With HSE06, we obtain for RaCd2Sb2 (P-3m1) a lattice parameter a of 4.846 angstrom, a unit cell dimension c of 8.352 angstrom, a ρ of 6.788 g cm⁻³, a mean distance to the closest neighbouring atom of 3.056 angstrom, a shortest Sb–X distance (X in the first shell) of 2.920 angstrom and a distance from antimony to the furthest atom in its first coordination sphere of 2.994 angstrom.
Calculations on BaLa2O4 (Fd-3m) with r2SCAN yield a lattice parameter a of 10.49 angstrom, a ρ of 5.510 g cm⁻³, a mean distance to the closest neighbouring atom of 2.471 angstrom and an average distance d_avg from O to the 4 nearest atoms of 2.487 angstrom.
Calculations on Al2B3N4P (Imm2) with r2SCAN yield a lattice parameter a of 2.898 angstrom, a lattice constant b of 2.905 angstrom, a unit cell dimension c of 20.85 angstrom, a ρ of 3.280 g cm⁻³ and a mean distance to the closest neighbouring atom of 1.753 angstrom.
With PBEsol, we obtain for C3 Si5 (No. 38) (under 8 GPa pressure) a lattice parameter a of 2.738 angstrom, a lattice constant b of 6.433 angstrom, a unit cell dimension c of 10.47 angstrom, a ρ of 3.177 g cm⁻³, a mean distance to the closest neighbouring atom of 1.808 angstrom and a shortest Si–X distance (X in the first shell) of 1.833 angstrom.
Calculations on La2 Pd1 Ru1 (No. 38) with r2SCAN yield a lattice parameter a of 4.574 angstrom, a lattice constant b of 4.152 angstrom and a ρ of 8.248 g cm⁻³.
Calculations on TiSiC2 (R3m) with r2SCAN yield a lattice parameter a of 3.184 angstrom, a unit cell dimension c of 16.03 angstrom, a ρ of 3.540 g cm⁻³, a mean distance to the closest neighbouring atom of 1.930 angstrom, a shortest Si–X distance (X in the first shell) of 1.897 angstrom and a distance from silicon to the furthest atom in its first coordination sphere of 1.927 angstrom.
Calculations on rhombohedral perovskite LaAlO3 (biaxial ε_∥ = -3%, (0001) plane) with r2SCAN yield a lattice parameter a of 5.207 angstrom, a unit cell dimension c of 13.29 angstrom, a ρ of 6.826 g cm⁻³, a mean distance to the closest neighbouring atom of 2.009 angstrom, a shortest O–X distance (X in the first shell) of 1.868 angstrom and a distance from oxygen to the furthest atom in its first coordination sphere of 1.868 angstrom. When unstrained LaAlO3 (R-3c) is measured, a = 5.365, c = 13.111 Å (neutron powder diffraction). When unstrained LaAlO3 (rhombohedral perovskite, R-3c) is measured, the density is 6.51 g/cm³.
With r2SCAN, we obtain for stannite-type Cu2ZnSiTe4 ([110] axis strained uniaxially by +0.75%) a lattice parameter a of 6.000 angstrom, a unit cell dimension c of 11.85 angstrom, a ρ of 5.689 g cm⁻³, a mean distance to the closest neighbouring atom of 2.572 angstrom, a shortest Zn–X distance (X in the first shell) of 2.673 angstrom and a distance from zinc to the furthest atom in its first coordination sphere of 2.682 angstrom. Experiment gives unstrained Cu2ZnSiTe4 (stannite, I-42m) a density of 5.77 g/cm³ (300 K, X-ray). Experiment gives unstrained Cu2ZnSiTe4 (tetragonal, I-42m) a = 5.972 Å.
With r2SCAN, we obtain for Hf1 Zr2 (No. 191) a lattice parameter a of 5.008 angstrom, a unit cell dimension c of 3.127 angstrom, a ρ of 8.823 g cm⁻³ and a mean distance to the closest neighbouring atom of 2.970 angstrom.
Calculations on Ga3 Y1 (No. 221) with PBEsol yield a lattice parameter a of 4.208 angstrom, a ρ of 6.644 g cm⁻³ and a mean distance to the closest neighbouring atom of 2.975 angstrom.
Calculations on Br1 Cl1 Ge1 (No. 31) with r2SCAN+rVV10 yield a lattice parameter a of 3.914 angstrom, a lattice constant b of 6.966 angstrom, a unit cell dimension c of 6.435 angstrom, a ρ of 3.558 g cm⁻³ and a mean distance to the closest neighbouring atom of 2.434 angstrom.
With r2SCAN, we obtain for TiPdAl (P63/mmc) a lattice parameter a of 4.453 angstrom, a unit cell dimension c of 5.315 angstrom, a ρ of 6.596 g cm⁻³ and a mean distance to the closest neighbouring atom of 2.600 angstrom.
Calculations on CsCu2F3 (Immm) with r2SCAN (remark: doubtful: two programs disagree under PBEsol) yield a lattice parameter a of 3.853 angstrom and a unit cell dimension c of 11.39 angstrom.
Calculations on Al1 Ga2 Te3 (No. 12) ([010] axis strained uniaxially by -2.4%) with r2SCAN+D3(BJ) yield a lattice parameter a of 18.00 angstrom, a lattice constant b of 3.993 angstrom, a unit cell dimension c of 10.63 angstrom, a ρ of 4.979 g cm⁻³, a mean distance to the closest neighbouring atom of 2.551 angstrom and a shortest Al–X distance (X in the first shell) of 2.464 angstrom.
Calculations on CdHgZn2Se4 (P3m1) with HSE06 yield a lattice parameter a of 4.180 angstrom, a unit cell dimension c of 13.82 angstrom, a ρ of 6.032 g cm⁻³, a mean distance to the closest neighbouring atom of 2.538 angstrom, a shortest Cd–X distance (X in the first shell) of 2.618 angstrom and a distance from cadmium to the furthest atom in its first coordination sphere of 2.645 angstrom.
With r2SCAN, we obtain for Cu2 V3 (No. 139) a lattice parameter a of 3.011 angstrom, a unit cell dimension c of 13.84 angstrom, a ρ of 7.411 g cm⁻³ and a mean distance to the closest neighbouring atom of 2.517 angstrom.
Calculations on Ba4P2O (Cmce) (+0.5% biaxial strain in the (001) plane) with r2SCAN yield a lattice parameter a of 7.206 angstrom, a lattice constant b of 16.71 angstrom, a unit cell dimension c of 7.454 angstrom, a ρ of 4.641 g cm⁻³, a mean distance to the closest neighbouring atom of 2.885 angstrom and a shortest O–X distance (X in the first shell) of 2.608 angstrom.
Calculations on ordered PbS0.5Se0.5 (No. 12) (biaxial ε_∥ = -2%, (001) plane) with r2SCAN yield a lattice parameter a of 13.97 angstrom, a lattice constant b of 4.210 angstrom, a unit cell dimension c of 7.572 angstrom, a ρ of 7.980 g cm⁻³, a mean distance to the closest neighbouring atom of 2.986 angstrom and a shortest S–X distance (X in the first shell) of 2.960 angstrom.
With r2SCAN, we obtain for La2ZnO2 (I4/mmm) a lattice parameter a of 4.148 angstrom, a unit cell dimension c of 12.78 angstrom, a ρ of 5.668 g cm⁻³ and a mean distance to the closest neighbouring atom of 2.621 angstrom.
With r2SCAN, we obtain for B2 CoHf (Pm-3m) a lattice parameter a of 3.169 angstrom, a ρ of 12.39 g cm⁻³, a mean distance to the closest neighbouring atom of 2.745 angstrom and an average distance d_avg from Hf to the 8 nearest atoms of 2.745 angstrom. When it is measured, a = 3.164 Å (diffraction).
Calculations on Mg2Al2S2Se3 (P-3m1) (-4.5% uniaxial strain along [1-100]) with HSE06+D3 yield a lattice parameter a of 3.692 angstrom, a unit cell dimension c of 15.88 angstrom, a ρ of 3.470 g cm⁻³, a mean distance to the closest neighbouring atom of 2.347 angstrom, a shortest Al–X distance (X in the first shell) of 2.156 angstrom and a distance from aluminum to the furthest atom in its first coordination sphere of 2.156 angstrom.
Calculations on Al1 Au2 Ba1 Ge1 (No. 22) with r2SCAN yield a lattice parameter a of 6.429 angstrom, a lattice constant b of 6.428 angstrom, a unit cell dimension c of 11.17 angstrom, a ρ of 9.076 g cm⁻³, a mean distance to the closest neighbouring atom of 2.803 angstrom and an average distance d_avg from Al to the 4 nearest atoms of 2.617 angstrom.
With r2SCAN, we obtain for Li3 Nb1 S3 Te1 (No. 160) (biaxial ε_∥ = -1%, (0001) plane) a lattice parameter a of 8.937 angstrom, a unit cell dimension c of 10.15 angstrom, a ρ of 2.394 g cm⁻³, a mean distance to the closest neighbouring atom of 2.390 angstrom, a shortest Te–X distance (X in the first shell) of 2.617 angstrom and a distance from tellurium to the furthest atom in its first coordination sphere of 2.893 angstrom.
With r2SCAN, we obtain for ordered Cs0.5Rb0.5TlHgS2 (No. 3) (biaxial ε_∥ = -0.5%, (001) plane) a lattice parameter a of 7.388 angstrom, a lattice constant b of 5.751 angstrom, a unit cell dimension c of 8.248 angstrom, a ρ of 5.482 g cm⁻³, a mean distance to the closest neighbouring atom of 2.669 angstrom and a shortest Hg–X distance (X in the first shell) of 2.339 angstrom.
Calculations on K2ThBr6 (P-31m) with r2SCAN+D3(BJ) yield a lattice parameter a of 8.045 angstrom, a unit cell dimension c of 6.392 angstrom, a ρ of 3.660 g cm⁻³, a mean distance to the closest neighbouring atom of 2.945 angstrom, a shortest K–X distance (X in the first shell) of 3.270 angstrom and a distance from potassium to the furthest atom in its first coordination sphere of 3.270 angstrom.
With HSE06, we obtain for 4H-ZnS (under 5 GPa pressure) (remark: doubtful: the cell may not be fully relaxed) a lattice parameter a of 3.755 angstrom, a unit cell dimension c of 12.29 angstrom, a ρ of 4.311 g cm⁻³, a mean distance to the closest neighbouring atom of 2.301 angstrom, a shortest Zn–X distance (X in the first shell) of 2.300 angstrom and a distance from zinc to the furthest atom in its first coordination sphere of 2.304 angstrom. In the lab, ZnS (4H, P63mc) at ambient pressure shows a = 3.82, c = 12.48 Å. In the lab, ZnS (wurtzite, P63mc) at ambient pressure shows a density of 4.1 g/cm³ (synthetic).
Calculations on AgGa7 (Fm-3m) with PBEsol yield a lattice parameter a of 8.227 angstrom, a ρ of 7.109 g cm⁻³ and a mean distance to the closest neighbouring atom of 2.909 angstrom.
Calculations on Hg2 S5 Se1 Zn4 (No. 160) with HSE06 yield a lattice parameter a of 3.976 angstrom, a unit cell dimension c of 58.90 angstrom, a ρ of 5.573 g cm⁻³, a mean distance to the closest neighbouring atom of 2.385 angstrom, a shortest Se–X distance (X in the first shell) of 2.450 angstrom and a distance from selenium to the furthest atom in its first coordination sphere of 2.628 angstrom.
Calculations on SnGe3S2Se6 (Pm) with r2SCAN+D3(BJ) yield a lattice parameter a of 6.252 angstrom, a lattice constant b of 3.610 angstrom, a unit cell dimension c of 12.25 angstrom, a ρ of 5.252 g cm⁻³, a mean distance to the closest neighbouring atom of 2.516 angstrom and an interaxial angle β in the conventional cell of 90.28 degrees.
With HSE06, we obtain for Cs2SnCl4Br2 (I4/mmm) a lattice parameter a of 7.728 angstrom, a unit cell dimension c of 10.65 angstrom, a ρ of 3.583 g cm⁻³, a mean distance to the closest neighbouring atom of 2.792 angstrom and a ⟨d_NN⟩ for Br of 2.603 angstrom.
Calculations on Ga2Te5 (I4/m) with r2SCAN yield a lattice parameter a of 8.151 angstrom, a unit cell dimension c of 6.919 angstrom, a ρ of 5.617 g cm⁻³, a mean distance to the closest neighbouring atom of 2.707 angstrom and an average distance d_avg from Ga to the 4 nearest atoms of 2.651 angstrom. Experimentally, it has a = 7.913, c = 6.848 Å (tetragonal) and a density of 5.85 g/cm³ (tetragonal).
With r2SCAN, we obtain for Ag1 Cu5 (No. 123) ([110] axis strained uniaxially by -0.75%) (remark: doubtful: the k-mesh, or the interpolation on it, may be too coarse) a lattice parameter a of 2.658 angstrom, a unit cell dimension c of 10.56 angstrom, a shortest Cu–X distance (X in the first shell) of 2.492 angstrom and a mean transverse normal strain of 0.304 %.